Task: estimate the LDA result for TiO2 (titania) (space group P42/nmc, tetragonal) (at 4 GPa).
Answer: volume 9.1 Å³/atom
Experiment gives TiO2 (P42/mnm) at ambient pressure a volume of 10.41 Å³/atom (diffraction).

Task: estimate the PBEsol result for NbTaNa2O6 (space group R3, rhombohedral) (at 4 GPa).
Answer: volume 11.5 Å³/atom